Compound; Symmetry; Case; Functional; Remark; Atomic volume [Å3/atom]; experimental value
In2Ga2AsSb3; Pmm2; -; LDA; -; 29.2; -
Rb2AgAuTe2; P-6m2; -; r2SCAN; -; 34.2; -
Al3B3As4Sb2; P3m1; +1.5% equibiaxial strain in (0001); PBEsol; doubtful: the k-mesh, or the interpolation on it, may be too coarse; 20.0; -
GaAl2As3; Cmc21; -; r2SCAN; -; 22.8; -
GaAl2P3; P3m1; uniaxial strain ∥ [0001]: -1.6%; AM05; -; 20.2; -
Sr2As2O2S3; C2/m; -; PBEsol; -; 19.7; -
Zr2As; P4/nmm; -; r2SCAN; -; 19.8; -
TiGa; P4/mmm; -; r2SCAN; -; 17.0; -
Sn3Si6C; Imm2; +3% equibiaxial strain in (001); HSE12s; -; 22.3; -
Ca2Sb; P4/nmm; -; HSE06; -; 31.6; Ca2Sb (I4mm): volume 30.04 Å³/atom (diffraction)
monoclinic copper germanium sulfide; Cc; -; r²SCAN+D3(BJ)-ATM; -; 18.0; -
CaRu2P2; Fmmm; -; HSE12s; -; 15.7; -
MgNb2O5; Cmcm; -; HSE06; -; 12.4; -
Cs5CuAs2; R-3m; -; LDA; -; 35.1; -
Ag2CdPbS2Se2; Fmm2; -; PET-OMAD-S (machine-learned potential); -; 26.2; -
tin telluride; R-3m; -; optB88-vdW; -; 36.5; SnTe (Fm-3m): volume 31.11 Å³/atom (diffraction)
ordered Ga0.25In0.75As; P-3m1; -; r²SCAN+D3(BJ); -; 21.8; -
BaAuAgSnGe; C2; -; PBEsol; -; 23.9; -
zircon-type lutetium phosphate; I4_1/amd; -; PBEsol+D3(BJ); -; 11.3; volume 11.44 Å³/atom (298 K, diffraction)
alpha-TiAu; -; -; PBEsol; -; 16.4; TiAu (Pm-3m): volume 17.23 Å³/atom (diffraction)
In3PAsSb; P3m1; -; PBEsol; -; 29.3; -
tellurobismuthite (bismuth telluride); -; uniaxial strain ∥ [1-100]: -3.6%; LDA; -; 32.5; unstrained Bi2Te3 (R-3m): volume 33.95 Å³/atom (diffraction)
BaSrBiAsO6; R3; -; SCAN; -; 14.1; -
MoRh; P2/m; -; PET-OMat-S (machine-learned potential); -; 14.7; -